Simulation summary

compound & symmetry & case & functional & result & expt. \\
\hline
Ge$_2$Te$_3$ & No. 162 & - & r2SCAN+D4 & shear modulus 12 GPa; Young's modulus 33 GPa & - \\
DyGaO3 & Pnma & - & r²SCAN & density 8.48 g/cm³; energy above competing phases 25 meV/atom & - \\
lithium manganese titanium oxide Li$_3$Mn$_3$Ti$_2$O$_{10}$ & No. 2 & - & r2SCAN+U & theoretical least direct gap 1.58 eV & - \\
SrPdIn$_2$ intermetallic & No. 63 & (010)-oriented surface & r²SCAN & surface energy 0.66 J/m² & - \\
Y$_4$PdCd intermetallic & No. 216 & - & r2SCAN, from the Fermi surface & mean plasma frequency 1.44 eV & - \\
NdRhCu intermetallic & No. 74 & - & linear response in r2SCAN & electron-phonon coupling λ 0.26 & - \\
TeO$_2$ & No. 19 & - & rev-vdW-DF2 & net magnetic moment 0.00 μB per atom & - \\
Ca$_2$SeBr$_2$ & No. 164 & - & HSE06+D3 & theoretical least direct gap 4.88 eV; theoretical band gap with spin-orbit coupling 4.04 eV; density 3.72 g/cm³; energy above competing phases 7 meV/atom & - \\
Bi6TeO12 & R-3 & - & HSE06 & theoretical least direct gap 3.73 eV & - \\
ZrHSe & No. 187 & - & r2SCAN+rVV10 & density 6.69 g/cm³; energy above competing phases 138 meV/atom; cohesive energy 4.71 eV/atom; states at Fermi level 0.56 per eV per atom & - \\
beta-PtAl & - & - & r²SCAN & bulk modulus 205 GPa & - \\
Ag$_2$GeS$_3$ & No. 9 & - & r²SCAN & volume 22.2 Å³ per atom & Ag2GeS3 (Cmc21): volume = 22.06 Å³/atom (diffraction) \\
CuHg2InS4 & Pmn21 & - & r²SCAN & net magnetic moment 0.00 μB per atom & - \\
zirconium chromium silicide ZrCr$_6$Si$_6$ & No. 191 & - & r2SCAN, with independent particles & film's extinction coefficient k at 248 nm 2.46; film's refractive index n at 248 nm 2.80 & - \\
Be2Ge2AsP3 & C2 & - & HSE06 & lattice thermal conductivity in its best direction at 300 K by the Boltzmann equation in HSE06 59.07 W/(m K); rise in the lattice thermal conductivity in HSE06 at 300 K with one isotope of each element 12.7 % & - \\
Ba4Zr3TiO12 & P4/mmm & - & an independent-particle absorption spectrum (r2SCAN, shifted to HSE06's gap) & theoretical height of the onset of absorption above the band gap 0.19 eV; birefringence at 589 nm 0.005; refractive index at 589 nm 2.14 & - \\
AgHg2BS4 & I-4 & - & r²SCAN & formation energy -0.26 eV per atom & - \\
CuGaGeTe4 & I-4 & - & r²SCAN & lattice thermal conductivity in its best direction at 300 K by the Boltzmann equation in r2SCAN 4.96 W/(m K) & - \\
GdAu intermetallic & No. 221 & - & r²SCAN & net magnetic moment 0.00 μB per atom & - \\
Hf$_2$MnIr intermetallic & No. 225 & (111)-oriented surface, non-spin-polarized & r²SCAN & surface energy 2.89 J/m² & - \\
ordered Mg$_{0.75}$Zn$_{0.25}$O & No. 31 & (010)-oriented surface & r²SCAN & surface energy 1.32 J/m² & - \\
Ag$_2$HgSiSeS$_3$ & No. 8 & - & PBEsol, with the gap widened to HSE06's & electronic permittivity with the gap widened to HSE06's 6.9; static permittivity with the gap widened to HSE06's 13.2 & - \\
Ba3GeO & Pnma & - & Boltzmann equation in r2SCAN+rVV10 & share of the lattice thermal conductivity that is tunnelling between modes at 300 K by the Boltzmann equation in r2SCAN 19.82 %; ratio of the best direction's lattice thermal conductivity to the worst's at 300 K by the Boltzmann equation in r2SCAN 1.09; lattice thermal conductivity in its worst direction at 300 K by the Boltzmann equation in r2SCAN 1.15 W/(m K); mean width of the phonons, as a share of their frequency, at 300 K by the Boltzmann equation in r2SCAN 5.28 %; mean lattice thermal conductivity at 300 K by the Boltzmann equation in r2SCAN 1.20 W/(m K); mean lattice thermal conductivity in r2SCAN with dispersion forces at 300 K in grains of 20 nm 0.796 W/(m K) & thermal conductivity = 0.77 W/(m K) (polycrystal, 80.4% dense, 300 K, less the electrons' part, laser flash) \\
ZnSb$_2$O$_6$ & No. 136 & - & AMSET without the carriers' screening of phonons (r2SCAN's bands fitted to HSE06's, with spin-orbit coupling) & share of polar phonons in the pure crystal's scattering of electrons at 900 K 98 %; ratio of the best axis's peak power factor with electrons at 900 K by AMSET to the worst axis's at that doping 1.2; peak power factor with electrons at 900 K by AMSET along the best axis 3.1 μW/(cm K²); conductivity with 10¹⁹ electrons per cm³ at 900 K by AMSET 29 S/cm; mobility with 10¹⁹ electrons per cm³ at 900 K by AMSET 18 cm²/(V s) & - \\
nickel indium sulfide Ni$_3$In$_2$S$_2$ & No. 166 & - & r2SCAN+rVV10 & theoretical band gap 0.00 eV & - \\
potassium copper sulfide KCuS & No. 62 & - & r2SCAN+rVV10 & net magnetic moment 0.00 μB per atom & - \\
molybdenum oxide Mo$_2$O$_3$ & No. 167 & temperature: 300 & Boltzmann equation in the hybrid HSE06 & mean width of the phonons, as a share of their frequency, at 300 K by the Boltzmann equation in HSE06 2.29 %; share of the lattice thermal conductivity that is tunnelling between modes at 300 K by the Boltzmann equation in HSE06 4.39 % & - \\
erbium indium hydride Er$_2$InH$_2$ & No. 139 & - & HSE06 & density 8.95 g/cm³; energy above competing phases -41 meV/atom & - \\
RhIrIn$_2$ intermetallic & No. 225 & - & r²SCAN & formation energy -0.33 eV per atom & - \\
LaRhTeO6 & P-31c & - & r2SCAN+rVV10 & shear modulus 53 GPa; Young's modulus 143 GPa & - \\
LiCa$_4$In$_3$ intermetallic & No. 166 & - & r²SCAN & shear modulus 23 GPa; Young's modulus 56 GPa & - \\
ZnWO4 & P2/c & start: r²SCAN & G0W0 from r2SCAN & least direct gap by G0W0 from r2SCAN 4.68 eV; excess of the least direct gap over the band gap by G0W0 from r2SCAN 0.02 eV & - \\